Simulation summary

At the DFT-PBE level, wurtzite InN shows a volume of 16.5 Å3/atom. As measured, it has a volume of 15.39 Å³/atom (diffraction).

At the PBEsol+D3(BJ) level, MgO (Fm-3m) shows a volume of 9.1 Å3/atom. Measurements on it find a volume of 9.34 Å³/atom (diffraction).

At the PET-OMAD-S (machine-learned potential) level, InGaN2 (P3m1) shows a volume of 13.4 Å3/atom.

At the PET-OMAD-S (machine-learned potential) level, YAlN2 (P3m1) (under an applied pressure of 1.5 GPa) shows a volume of 13.9 Å3/atom.